Calculated properties

Formula & Space group & Case & Method & Remark & Result & measured \\
\hline
trigonal Se & P3221 & Cl substituting for Se, 1 in 27 & PBEsol & doubtful: the k-mesh, or the interpolation on it, may be too coarse & lattice constant a 4.004 Å; lattice constant c 5.250 Å; mean distance from the doped site to its 2 nearest neighbours 2.762 Å; change in volume per atom -1.879 % & - \\
CuCrS2 (copper chromium disulfide) & R3m, No. 160 & - & r2SCAN & - & lattice constant a 3.512 Å; lattice constant c 18.34 Å & a = 3.48, c = 18.68 Å (layered rhombohedral R3m, powder XRD) \\
ordered In0.5Al0.5N & R3m, No. 160 & Sn on the In site, 1 in 7 & r2SCAN & - & lattice constant a 3.304 Å; lattice constant c 16.48 Å; mean distance from the doped site to its 4 nearest neighbours 2.073 Å; change in volume per atom 0.526 % & - \\
ScCuOTe & Pmm2, No. 25 & Ca on the Sc site, 25% Ca & PBEsol & - & lattice constant a 3.769 Å; lattice constant b 4.153 Å; lattice constant c 4.699 Å; mean distance from the doped site to its 2 nearest neighbours 2.180 Å; change in volume per atom 3.898 % & - \\
B2SbAs & P-4m2, No. 115 & - & PBEsol & - & lattice constant a 3.529 Å; lattice constant c 5.012 Å & - \\
AcOBr (actinium oxybromide) & P4/nmm, No. 129 & - & r2SCAN & - & lattice constant a 4.307 Å; lattice constant c 7.598 Å; density 7.607 g/cm³; mean distance to the nearest neighbour 2.793 Å; mean distance from Br to its 13 nearest neighbours 3.534 Å & a = 4.27, c = 7.4 Å (PbFCl type, X-ray diffraction), density = 7.89 g/cm³ (298 K) \\
TiWAl6 & C2/m & Sn substituting for Al (next to 8 Al, 1 Ti and 3 W), 1 in 18 & PBE & - & lattice constant a 9.330 Å; lattice constant b 3.857 Å; lattice constant c 7.696 Å; mean distance from the doped site to its 12 nearest neighbours 2.883 Å; change in volume per atom 2.129 % & - \\
TlAlPAs & P3m1 & Sn substituting for As (next to 1 Al and 3 Tl), 12.5% Sn & PBE & - & lattice constant a 4.151 Å; lattice constant c 13.97 Å; mean distance from the doped site to its 4 nearest neighbours 2.741 Å; change in volume per atom 1.113 % & - \\